DFT results

PW91 predicts that a two-dimensional (2D) nanosheet of gallium(II) sulfide (GaS) has a VBM depth below vacuum of 6.12 eV.

PBEsol gives a two-dimensional (2D) nanosheet of TiSnSe4 a N(E) within ~0.4 eV of EF of 0.293 states/eV per atom.

SCAN predicts that V_Pb^{×} (site 1 of 3) in MgPb3O4 (P4mm) (32-atom supercell, referenced to the pure elements) (remark: doubtful: it includes the strain energy of another functional's geometry) has a formation energy E_f of 4.38 eV.

LDA gives a two-dimensional (2D) nanosheet of Ga2SeS (C2/m) (2 monolayers) an effective mass of electrons of 0.16 m_e.

r²SCAN predicts that the TaVC2(110) surface (P4/mmm) (10.8-Å-thick slab) (remark: doubtful: it includes the strain energy of another functional's geometry) has a surface energy σ of 1.45 J/m².

PBEsol predicts that GeSi2C2Sn (P3m1) has a unit cell dimension a of 3.489 Å and a cell parameter along the c axis of 8.763 Å.

HSEsol predicts that the (10-11) surface plane of titania (TiO2) (P6222) (3.9-Å-thick slab) has a calculated min. direct gap of 4.239 eV. Experiment gives bulk TiO2 (anatase, I41/amd) a smallest direct gap of 3.98 eV (experiment quoted from earlier work).

r2SCAN+D3(BJ) gives the Ga2AlP3(010) surface (Imm2) (11.7-Å-thick slab) an E_vac − E_CBM of 4.34 eV.

PBE gives AlGa3H12 (R-3m) a directionally averaged hole effective mass (harmonic mean) of 0.467 m_e, a Voigt–Reuss–Hill shear modulus of 29.21 GPa, an E_VRH of 66.99 GPa, an ω_max(Γ) of the simulation cell of 1742 cm-1 and an energy of mixing ΔE_mix (reference states: AlH3 and GaH3, both in space group Fd-3m) of 9.337 meV per atom.

r2SCAN+D3(BJ) predicts that a sheet of HfTiS2Se2 (P2/m) (1 layer) has a ΔHf of -1.49 eV atom⁻¹.

PBE predicts that the L12 Pd3Sn(111) surface (Pm-3m) (4.7-Å-thick slab) has a mean NN distance of 2.797 Å, a slab thickness d between the centres of the outermost atoms of 2.334 Å and a shortest interatomic contact of 2.790 Å.

PBEsol predicts that a (001) film of YbTe (about 12 Å thick, with Zn for the outermost Yb) has a mean NN distance of 2.933 Å, a thickness d from the bottommost to the topmost atom of 9.377 Å and a nearest-neighbour separation between a substitutional atom and the host film of 2.860 Å.

PBE predicts that V_Sb^{×} in Nb6BiSb (Pm-3) (32-atom supercell, referenced to the pure elements) (remark: doubtful: it includes the strain energy of another functional's geometry) has a formation energy E_f of 5.01 eV.

PET-OMAD-S (machine-learned potential) gives SnGe4SeTe4 (R3m) a ΔHf of -0.17 eV atom⁻¹.

HSE03 gives a two-dimensional (2D) nanosheet of antimony(III) telluride (Sb2Te3) (-2% in-plane biaxial strain) an E_vac − E_CBM of 4.01 eV.

r2SCAN+D3(BJ) predicts that a sheet of Janus SnSSe (P3m1) (3 layers) (remark: doubtful) has an E_vac − E_CBM of 5.75 eV.

PBE+D3 predicts that a sheet of Sb2S3 (R-3m) (1 layer) has a VBM depth below vacuum of 6.12 eV.

r2SCAN+D3(BJ)-ATM predicts that a sheet of MoPBr (P63mc) (1 layer) has a ΔHf of -0.21 eV atom⁻¹.

PW91 gives the CdHgTe2(11-20) surface (P3m1) (11.7-Å-thick slab) an E_vac − E_CBM of 4.15 eV.

r2SCAN+rVV10 gives the zinc-blende aluminum nitride(110) surface (6.2-Å-thick slab) an E_vac − E_CBM of 2.98 eV. When AlN (P63mc) is measured, the electron affinity is 1.9 eV.

PBEsol predicts that Ta2AsP (Imm2) has an average volume per atom of 16.2 Å^3/atom.

Stillinger-Weber (force field) gives the cubic zinc(II) selenide(110) surface (16.2-Å-thick slab) a surface energy σ of 0.95 J/m². Experimentally, it has a surface energy of 0.6 J/m² ((110) face, fracture energy, fracture experiments).

PBEsol gives Bi substituting for Si in FeB-type TiSi (Pnma) (6.25% Bi) a N(E) within ~0.4 eV of EF of 0.410 states/eV per atom.

PBEsol predicts that a two-dimensional (2D) nanosheet of Hf2SeSTe2 (remark: doubtful) has an E_vac − EF of 4.75 eV.

MACE-MPA-0 (machine-learned potential) gives Fe_Ni^{×} (next to 4 Fe, 4 Ni and 4 Zn) in Fe2Ni3Zn (Pmmm) (36-atom supercell, referenced to the pure elements) a formation energy E_f of 0.44 eV.

HSE06 predicts that GeSi2N4 (P21/m) has a calculated min. direct gap of 5.417 eV.

PBE gives Ti4Ni4SiGe3 (Pm) a N(E) within ~0.4 eV of EF of 0.579 states/eV per atom and an energy of mixing ΔE_mix (reference states: TiNiGe and TiNiSi, both in space group Pnma) of -0.272 meV per atom.

PBE gives CsYZnTe3 (Cmcm) a calculated band-gap energy of 1.42 eV.

PET-OMat-S (machine-learned potential) predicts that YIn2Ga9N12 (P1) has a bulk modulus B0 of 146 GPa.

SevenNet-l3i5+D3(BJ) (machine-learned potential) gives the α-cristobalite germania(100) surface (10.0-Å-thick slab) a surface energy σ of 0.63 J/m².

PBE predicts that a (100) film of Ca3Hg2 (about 8 Å thick, with Mg for the outermost Hg) has an E_vac − EF of 3.03 eV.

PBE predicts that Pt_In in InAlO2 (P63/mmc) (1/8 substitution) (remark: doubtful: it includes the strain energy of another functional's geometry) has a substitution energy E_sub of 0.00 eV.